Task: estimate the PBE result for rock-salt NaCl(110) surface [Fm-3m] (d_slab = 10.0 Å).
Answer: valence band maximum below the vacuum level 6.2 eV
In experiments on NaCl (Fm-3m), the ionisation energy is 9 eV.

Q: What does PBE give for ordered Ca0.5Sr0.5O2(100) surface [I422] (d_slab = 9.7 Å)?
A: The valence band maximum below the vacuum level is 3.7 eV.

Q: What does HSE03 give for ordered Sn0.5Si0.5O2(001) surface [P-42_1m] (d_slab = 11.9 Å)?
A: The valence band maximum below the vacuum level is 6.2 eV.

Q: What does PBEsol give for GaInO3(0001) surface [R-3] (d_slab = 9.4 Å)?
A: The valence band maximum below the vacuum level is 6.4 eV.

Q: What does PBE give for a (110)-oriented film of SrS (thickness ~8 Å, Ba replacing the outermost Sr atoms)?
A: The valence band maximum below the vacuum level is 3.5 eV.

Task: estimate the r2SCAN result for 2H-Ge(0001) surface (slab thickness 13.2 Å, H-passivated).
Answer: valence band maximum below the vacuum level 4.3 eV

Q: What does rev-vdW-DF2 give for a two-dimensional (2D) nanosheet of orthorhombic GeS (1L)?
A: The valence band maximum below the vacuum level is 5.2 eV.
Experimentally, GeS (orthorhombic layered, Pnma) has an ionisation energy of 5.74 eV (XPS).

Task: estimate the PBEsol result for ordered Ga0.5Al0.5As(11-20) surface [P3m1] (d_slab = 8.0 Å).
Answer: valence band maximum below the vacuum level 5.4 eV

Q: What does PBEsol give for a two-dimensional (2D) nanosheet of ordered PtTe0.25S0.75Se (remark: doubtful)?
A: The valence band maximum below the vacuum level is 5.8 eV.

Q: What does PBE give for the (001) surface of paratellurite (TeO2) (d_slab = 5.6 Å)?
A: The valence band maximum below the vacuum level is 5.5 eV.

Task: estimate the HSE06 result for ordered Sn0.5Ge0.5Se0.5Te0.5(11-20) surface [R3m] (d_slab = 6.4 Å).
Answer: valence band maximum below the vacuum level 5.1 eV

Task: estimate the HSE06@PBE result for Al3PAsSb(010) surface [Cm] (d_slab = 6.1 Å).
Answer: valence band maximum below the vacuum level 5.7 eV

Q: What does LDA give for ordered AlP0.5As0.5(11-20) surface [R3m] (d_slab = 9.9 Å)?
A: The valence band maximum below the vacuum level is 5.5 eV.

Q: What does PBEsol give for alpha-cristobalite SiO2(100) surface (d_slab = 5.0 Å)?
A: The valence band maximum below the vacuum level is 8.6 eV.
As measured, SiO2 (amorphous) has an ionisation energy of 9.4 eV.

Task: estimate the r2SCAN result for cubic BAs(110) surface [F-43m] (d_slab = 11.8 Å).
Answer: valence band maximum below the vacuum level 5.3 eV

Task: estimate the PBE result for a (100)-oriented film of GaAl2As3 (approximately 8 Å thick, {110} in cubic notation).
Answer: valence band maximum below the vacuum level 5.2 eV

Q: What does PBEsol give for the (010) surface of Ga2Al3P5 [Cm] (3.9 Å film)?
A: The valence band maximum below the vacuum level is 5.9 eV.

Task: estimate the vdW-DF-cx result for the (001) surface of ZrTiO4 [P21] (5.1 Å film).
Answer: valence band maximum below the vacuum level 4.4 eV

Task: estimate the PW91 result for the (110) surface of RbKCl2 [P4/mmm] (12.5 Å film).
Answer: valence band maximum below the vacuum level 6.0 eV

Q: What does PBE give for the (11-20) surface of delafossite CuYO2 [R-3m] (5.3 Å film)?
A: The valence band maximum below the vacuum level is 3.6 eV.

Task: estimate the B3LYP result for wolframite-type ScTaO4(010) surface (d_slab = 11.3 Å).
Answer: valence band maximum below the vacuum level 8.2 eV

Q: What does PBE give for the (110) surface of rock-salt MgSe [Fm-3m] (9.7 Å film)?
A: The valence band maximum below the vacuum level is 4.8 eV.

Task: estimate the PBE result for the (11-20) surface of CdZnSSe [P3m1] (8.2 Å film).
Answer: valence band maximum below the vacuum level 5.9 eV

Q: What does r2SCAN+D3(BJ)-ATM give for alpha-MgH2(100) surface (d_slab = 6.7 Å)?
A: The valence band maximum below the vacuum level is 6.2 eV.